We ran LDA on a two-dimensional structure of ZnSnS2 (remark: doubtful) and found that its electron affinity (EA) is 4.48 eV.
We ran r²SCAN on L12-ordered Cu3Ag (remark: doubtful) and found that its avg. Fermi velocity vF is 9.129 10⁵ m/s.
As measured, LuTaO4 (P2/c) has a volume of 11.92 Å³/atom (diffraction). We ran PBEsol on LuTaO4 [Cmmm] and found that its volume per atom is 12.8 Å³ per atom.
We ran HSE06@PBE on InAl5P6 [Cm] (-3% uniaxial strain along [010], other dimensions held) and found that its calculated bandgap energy is 2.22 eV.
We ran PET-MAD-S 1.6 (machine-learned potential) on Na2In2S3 [C2/m] and found that its volume per atom is 24.6 Å³ per atom.
We ran PW91 on K3MoI6 [Fm-3m] (remark: doubtful) and found that its me* is 1.35 m_0.
We ran PBEsol on Ge4S2SeTe [Cm] and found that its unit cell dimension a is 13.48 Å, its b-axis lattice constant is 3.915 Å, its lattice parameter c is 6.709 Å, its density is 5.322 g/cm3, its mean NN distance is 2.572 Å and its cell angle beta (conventional cell) is 98.46 °.
We ran r²SCAN+rVV10 on SnGe5C2 [P3m1] and found that its formation enthalpy is 1.09 eV per atom.
We ran PBE on PbZn2SSe2 [P-3m1] and found that its density is 6.786 g/cm3, its mean NN distance is 2.728 Å, its unit cell dimension a is 3.898 Å, its lattice parameter c is 9.817 Å and its mean distance between the zinc site and the 6 closest atoms is 2.664 Å.
We ran LDA on ZrVN2 [P4/mmm] (remark: doubtful) and found that its net magnetization is 0.08 μ_B/atom.
When NiO [Fm-3m] (+1% biaxial strain in the (001) plane) is calculated with PBEsol (remark: not the ground state), the net magnetization is 0.57 μ_B/atom.
We ran LDA on AlNbCo6 [P4/mmm] and found that its unit cell dimension a is 3.542 Å, its lattice parameter c is 6.894 Å, its density is 9.089 g/cm3 and its mean NN distance is 2.447 Å.
We ran PBE on Li2TaNbO6 [P4/m] (at 5 GPa) and found that its volumetric strain is -3.153 %.
We ran HSE06@PBE on InAlO3 [C2/m] and found that its calculated bandgap energy is 4.27 eV.
We ran PET-OMAD-S (machine-learned potential) on YAl4N5 [I4/m] and found that its min. optical phonon freq. at Γ (imag. as negative) is -169.6 cm-1.
When InScN2 [P3m1] (+1% uniaxial strain along [1-100]) is calculated with MACE-MPA-0+D3(BJ) (machine-learned potential), the volume per atom is 14.9 Å³ per atom.
We ran PBE+U on LiBi5V4O18 [Cm] and found that its maximum site-projected spin moment is 0.000 μ_B.
We ran PBE on Fe3GaC [Pm-3m] (spins ferromagnetic) and found that its net magnetization is 0.63 μ_B/atom.
We ran PET-MAD-S 1.6 (machine-learned potential) on Mo2CSi [R-3m] and found that its min. optical phonon freq. at Γ (imag. as negative) is 147.7 cm-1.
When Zn6SSe2Te3 [P3m1] is calculated with PBEsol, the formation enthalpy is -0.52 eV per atom.
When GaAlO3 [R3c] (-3% uniaxial strain along [0001]) is calculated with SevenNet-l3i5 (machine-learned potential) (remark: without LO-TO splitting), the maximum zone-center phonon frequency (no LO-TO splitting) is 702 cm-1.
When YIn2N3 [P-3m1] is calculated with LDA, the me* is 0.11 m_0.
When PtNi6CuAl8 [Pmmm] is calculated with PET-OMat-S (machine-learned potential), the volume per atom is 12.5 Å³ per atom.
We ran PBEsol on cubic Cs3Sb (+1.2% uniaxial strain along [110]) and found that its E_strained − E_unstrained is 0.235 meV/atom and its uniaxial tensile stress (negative in compression) is 0.148 GPa.